{"formula": "Fe₅Ni₇", "sg": "#123", "case": "elements: metals", "xc": "r2SCAN meta-GGA", "energy cost of the most favourable interchange of two atoms of different species [eV]": 0.08}
{"formula": "Sr₂FeIrO₆", "sg": "#2", "xc": "r2SCAN meta-GGA", "E_form [eV/atom]": -2.10}
{"formula": "KAu₆In₄", "sg": "#174", "xc": "r2SCAN+rVV10", "calculated density [g cm⁻³]": 11.71, "formation energy with respect to competing phases [meV/atom]": 29, "cohesive energy Ec [eV/atom]": 3.39, "DOS(EF) [per eV per atom]": 0.34}
{"formula": "Rh₂In₅", "sg": "#12", "case": "(31-1) face", "xc": "RPBE", "remark": "on (31−1), nearest to Rh", "dissociative adsorption barrier of gas-phase H₂ (RPBE) [eV]": 0.302}
{"formula": "ScAu2In", "sg": "Fm-3m", "case": "compare: mixture", "xc": "BEEF-vdW against the same mixture relaxed again", "BEEF-vdW energy relative to the mixture of competing phases [meV/atom]": -7}
{"formula": "La₂MgNbO₆", "sg": "#14", "case": "N interstitial", "xc": "r2SCAN meta-GGA", "remark": "with one O atom pushed out of its site", "lattice volume expansion due to a single nitrogen interstitial [Å3]": 6.1}
{"formula": "RbCd₂Cl₅", "sg": "#63", "xc": "r2SCAN+rVV10", "compression modulus [GPa]": 24}
{"formula": "Ba2NiWO6", "sg": "Fm-3m", "case": "ion: O, by: vacancy, directions: 3", "xc": "a search for hops corrected in HSE06 (with a learned potential, which alone relaxed some or all structures)", "remark": "here with no correction for the supercell's size", "HSE06 migration energy for three-dimensional vacancy-mediated O diffusion [eV]": 1.57}
{"formula": "BiP5", "sg": "P-1", "case": "(001) surface", "xc": "r2SCAN+rVV10", "specific surface energy [J m⁻²]": 0.26}
{"formula": "orthorhombic ZnGeN₂", "sg": "#33", "xc": "HSE06 hybrid DFT", "calculated minimum direct band gap [eV]": 3.25, "calculated Eg^SOC [eV]": 3.25, "experimental value": "band gap 3.42 eV (powder), band gap 3.4 eV (vapor-liquid-solid grown, photoluminescence)"}
{"formula": "MoRh₂", "sg": "#62", "case": "(113) face", "xc": "r2SCAN meta-GGA", "specific surface energy [J m⁻²]": 2.83}
{"formula": "Ag₂SeO₄", "sg": "#70", "xc": "G0W0 from r2SCAN (with r2SCAN's spin-orbit coupling added)", "calculated lowest direct G₀W₀ quasiparticle gap including SOC [eV]": 2.33, "calculated offset of the smallest direct gap above the band gap in G0W0 with SOC [eV]": 0.00}
{"formula": "Te₂O₅", "sg": "#4", "xc": "r2SCAN meta-GGA", "rigidity modulus [GPa]": 45, "tensile modulus [GPa]": 105}
{"formula": "Sr2Mn2O5", "sg": "Pbam", "xc": "r2SCAN meta-GGA", "compression modulus [GPa]": 123}
{"formula": "cubic perovskite KTaO₃", "case": "(310) face", "xc": "r2SCAN meta-GGA", "specific surface energy [J m⁻²]": 1.11}
{"formula": "ZrSn₂O₆", "sg": "#162", "xc": "an optimally tuned hybrid (PBE-based, with a spin-orbit correction)", "calculated Eg,dir − Eg,fund (OT hybrid functional) [eV]": 0.00}
{"formula": "Ba₄Sr₂B₃₆N", "sg": "#99", "case": "no spin", "xc": "r2SCAN meta-GGA", "E_form [eV/atom]": -0.48}
{"formula": "monoclinic Sr₂SiO₄", "case": "(010) face, on: cation", "xc": "r2SCAN meta-GGA", "ΔE_ads(CO) at a metal/metalloid cation site [eV]": -0.29}
{"formula": "BaAg₂SiS₄", "sg": "#23", "xc": "r2SCAN meta-GGA", "calculated minimum direct band gap [eV]": 1.69, "experimental value": "BaAg2SiS4 (I-42m): smallest direct gap 2.7 eV (powder, diffuse reflectance)"}
{"formula": "PdAl₄Si", "sg": "#166", "xc": "r2SCAN meta-GGA", "rigidity modulus [GPa]": 38, "tensile modulus [GPa]": 101}
{"formula": "Al₂Te₄O₁₁", "sg": "#14", "xc": "HSE06 hybrid DFT", "calculated minimum direct band gap [eV]": 4.17, "calculated Eg^SOC [eV]": 4.01, "calculated density [g cm⁻³]": 5.02, "formation energy with respect to competing phases [meV/atom]": 0}
{"formula": "Sc₄GaS₆", "sg": "#63", "xc": "r2SCAN+rVV10", "rigidity modulus [GPa]": 38, "tensile modulus [GPa]": 94}
{"formula": "CaWO4", "sg": "I41/a", "xc": "derived from HSE06, and from the study of self-trapping (r2SCAN, with the carrier's self-interaction removed), with any spin-orbit correction", "calculated band gap (including any spin-orbit correction) minus the self-trapped electron level depth [eV]": 3.92}
{"formula": "YbB₄", "sg": "#127", "case": "(201) face", "xc": "r2SCAN+rVV10", "specific surface energy [J m⁻²]": 2.29}